Computed values

NaH (Fm-3m, no. 225)
functional: PET-OMAD-S (machine-learned potential)
volume: 13.8 Å³ per atom
experiment: volume 14.53 Å³/atom (diffraction)

GeSi2O6 (C2), Al substituting for Si, 1 in 8
functional: r2SCAN meta-GGA
net spin moment of the cell: 1 μB
largest spin moment on one atom: 0.206 μB

(100)-oriented GaAlN2 surface (Pmn2_1, no. 31), 9.5 Å film
functional: HSE06@PBE
electron affinity: 3.17 eV

(111)-oriented bcc Nb surface, 5.6 Å film
functional: DFT-LDA
mean distance to the nearest neighbour: 2.603 Å
distance between the film's outermost nuclei: 4.110 Å
shortest distance between two atoms: 2.587 Å

Mn3Fe2Pt3Ni4 (Pm)
functional: r2SCAN meta-GGA
remark: not the ground state; doubtful: it includes the strain energy of another functional's geometry
energy of mixing from Fe5Pt3Ni4 and Mn5Pt3Ni4 in the Pm structure: 39.15 meV/atom

HfZr2Se6 (P-1, no. 2), Bi(Hf) center, 1 in 4
functional: PBE+D3(BJ)
lattice constant a: 3.773 Å
lattice constant b: 5.995 Å
lattice constant c: 9.940 Å
mean distance from the doped site to its 6 nearest neighbours: 2.883 Å
change in volume per atom: 0.860 %

SbTeTh (No. 129), Ba-for-Th substitution, substitution level 1/8
functional: DFT (PBEsol)
substitution energy: -0.81 eV

(0001)-oriented dhcp Co surface (P6_3/mmc, no. 194), 9.9 Å film
functional: DFT-LDA
density of states within about 0.2 eV of the Fermi level: 1.002 states/eV per atom
spin polarisation near the Fermi level: -59.10 %
largest spin moment on one atom: 1.661 μB

(100)-oriented alpha-cristobalite SiO2 surface (P4_12_12, no. 92), 10.0 Å film
functional: DFT (PBEsol)
mean distance to the nearest neighbour: 1.595 Å
distance between the film's outermost nuclei: 9.623 Å
shortest distance between two atoms: 1.531 Å

MgZn (P6_3/mmc, no. 194), V(Zn)^× center, 36-atom cell
functional: DFT (PBEsol)
mean outward shift of the defect site's first shell of neighbours: -0.141 Å
largest shift of a host atom: 0.262 Å

(010)-oriented TaWMo surface (Fmm2, no. 42), 6.9 Å film
functional: DFT (PBE)
mean distance to the nearest neighbour: 2.734 Å
distance between the film's outermost nuclei: 4.685 Å
shortest distance between two atoms: 2.704 Å

(001)-oriented B20 CoSi surface (P2_13, no. 198), 17.7 Å film
functional: PET-OMat-S (machine-learned potential)
surface energy: 1.87 J/m²

In2Al3GaSb2As4 (C2, no. 5)
functional: DFT (PBEsol)
volume: 26.5 Å³ per atom

(11-20)-oriented GaBP2 surface (R3m, no. 160), 5.3 Å film
functional: DFT (PBEsol)
surface energy: 0.92 J/m²

In4Se3S (P3m1, no. 156)
functional: PBE0@PBE
computed widest gap near the Fermi level: 1.749 eV
computed gap between filled and empty levels: 1.749 eV

(010)-oriented CsI3 surface (Pnma, no. 62), 10.2 Å film
functional: DFT (PBEsol)
computed smallest direct gap: 1.841 eV
experiment: bulk CsI3 (Pnma): band gap 1.79 eV (single crystal)

Bi2Sb2SeTe5 (Pm, no. 6), ultrathin sheet, 1 layer
functional: PBE+D3(BJ)
computed smallest direct gap: 1.076 eV

Hf2ZrCN2 (P3m1, no. 156), S(C) center, 1 in 4
functional: DFT (PBEsol)
lattice constant a: 3.257 Å
lattice constant c: 7.946 Å
mean distance from the doped site to its 6 nearest neighbours: 2.444 Å
change in volume per atom: 2.949 %

poitevinite (H2CuSO5)
functional: r²SCAN+rVV10
net moment: 0.11 μB per atom

CaZrO3 (P3m1, no. 156), Lu(Zr) center, under +2% of biaxial strain in the (0001) plane (on the ordered crystal's own axes), 1 in 6
functional: SevenNet-0 (machine-learned potential)
substitution energy: 0.35 eV

(0001)-oriented beta-Ge3N4 surface, 4.6 Å film
functional: PBE0@PBE
computed smallest direct gap: 2.325 eV

Pb6S5Se (P2/m), (110) surface, 11.1 Å film
functional: DFT (PBE)
surface energy: 0.36 J/m²

ScInGa2O6 (R3, no. 146)
functional: DFT (PBEsol)
mean electronic relative permittivity: 4.656
long-wavelength refractive index (mean over directions): 2.158
birefringence (extraordinary less ordinary index): -0.045

MnBi2Se4 (P-1, no. 2), V(Se)^× center (site 3 of 4), 28-atom cell
functional: DFT (PBE)
remark: not the ground state
net spin moment of the cell: 20 μB
largest spin moment on one atom: 4.612 μB

Hf4TiS2Se8 (P3m1, no. 156), Ti(Hf)^× center (site 1 of 4), 45-atom cell, from the pure elements
functional: PBE+D3(BJ)
defect formation energy: 0.70 eV

TaMoS4 (P-6m2), neutral Ta vacancy, under +1% of biaxial strain in the (0001) plane, 24-atom cell, from the pure elements
functional: MACE-MPA-0 (machine-learned potential)
remark: doubtful: it includes the strain energy of another functional's geometry
defect formation energy: 5.48 eV

(110)-oriented TiSnTe4 surface (Imma, no. 74), 5.7 Å film
functional: DFT (PBE)
computed band gap: 0.00 eV

YLuTa2O8 (C2), neutral O interstitial, 24-atom cell, from the pure elements
functional: DFT (PBE)
defect formation energy: 1.53 eV

(100)-oriented GeTe surface (Pnma, no. 62), 6.0 Å film
functional: PBE+SOC
ionization potential: 4.09 eV

AlSe (C2/m, no. 12)
functional: r²SCAN+D3(BJ)
volume: 26.2 Å³ per atom

(111)-oriented cuprite Cu2O surface, 4.9 Å film
functional: DFT (PBEsol)
computed smallest direct gap: 0.840 eV
experiment: bulk Cu2O (Pn-3m): band gap 2.0 eV (bulk)

(11-20)-oriented Co3Ge2 surface (P-6m2, no. 187), 7.8 Å film
functional: DFT (PBEsol)
net moment: 0.44 μB per atom